Computed values

DFT-r2SCAN predicts that pseudowollastonite-type barium metagermanate has a computed band gap of 4.3 eV. DFT-HSE06 gives Ag2InGaS4 in I-42m a volume of 23 Å³ per atom. DFT-r2SCAN predicts that CaCrO4 in I41/amd has a bulk modulus of 80 GPa. In the lab, it shows a bulk modulus of 103.7 GPa (powder, energy-dispersive X-ray diffraction in a diamond anvil cell). Boltzmann equation in r2SCAN+rVV10 predicts that Ag2BeGeTe4 in I-4 (temperature: 600) has a mean width of the phonons, as a share of their frequency, at 600 K by the Boltzmann equation in r2SCAN of 7.62 %. DFT-PBEsol gives La4Ni2InB6 in R-3m a bulk modulus of 90 GPa. r2SCANh gives Lu2MoO6 in C2/c a computed least direct gap of 2.99 eV, a density of 8.24 g/cm³ and an energy above competing phases of -30 meV/atom. isotropic Eliashberg theory in r2SCAN predicts that YPd2Al3 in P6/mmm has a superconducting temperature by isotropic Eliashberg theory of 0.4 K. r2SCAN+DMFT at 600 K with a fixed double counting predicts that Sc3CoGa5 in Amm2 has a resistivity's change with a tenth of the assumed scattering rate of 84 %.